DFT results

- V3GeN2 (P63/mmc): MACE-MPA-0 (machine-learned potential) (remark: without LO-TO splitting) maximum zone-center phonon frequency (no LO-TO splitting) 315 cm⁻¹
- GaSb2Se (R3m): SevenNet-l3i5 (machine-learned potential) (remark: without LO-TO splitting) maximum zone-center phonon frequency (no LO-TO splitting) 164 cm⁻¹
- HgGaSbTe (R3m): PBEsol (remark: without LO-TO splitting) maximum zone-center phonon frequency (no LO-TO splitting) 207 cm⁻¹
- InSbCl6 (C2/m): PET-MAD-S 1.6 (machine-learned potential) (remark: without LO-TO splitting) maximum zone-center phonon frequency (no LO-TO splitting) 304 cm⁻¹
- Mg2YIn3 (Cmmm, no. 65): MACE-MPA-0 (machine-learned potential) (remark: without LO-TO splitting) maximum zone-center phonon frequency (no LO-TO splitting) 204 cm⁻¹
- Sc2TiIn (P4/mmm, no. 123): PBEsol (remark: without LO-TO splitting) maximum zone-center phonon frequency (no LO-TO splitting) 236 cm⁻¹
- YHfGe (P4/nmm, no. 129): PBEsol (remark: without LO-TO splitting) maximum zone-center phonon frequency (no LO-TO splitting) 181 cm⁻¹
- Ti5NbC3 (P31m): PBEsol (remark: without LO-TO splitting) maximum zone-center phonon frequency (no LO-TO splitting) 663 cm⁻¹
- C6H8FNSe2 (P41, no. 76): rVV10 (remark: without LO-TO splitting) maximum zone-center phonon frequency (no LO-TO splitting) 3283 cm⁻¹
- C5H9NO3S (P1), at 4.5 GPa: PET-OMat-S+D3(BJ) (machine-learned potential) (remark: without LO-TO splitting) maximum zone-center phonon frequency (no LO-TO splitting) 3301 cm⁻¹ [observed: C5H9NO3S (P1) at ambient pressure: highest zone-centre phonon = 3390 cm⁻¹ (FTIR)]
- Pd3Ni7 (C2/m, no. 12): EAM (force field) (remark: without LO-TO splitting) maximum zone-center phonon frequency (no LO-TO splitting) 274 cm⁻¹
- ScAgIn2 (Fm-3m): SevenNet-l3i5 (machine-learned potential) (remark: without LO-TO splitting) maximum zone-center phonon frequency (no LO-TO splitting) 135 cm⁻¹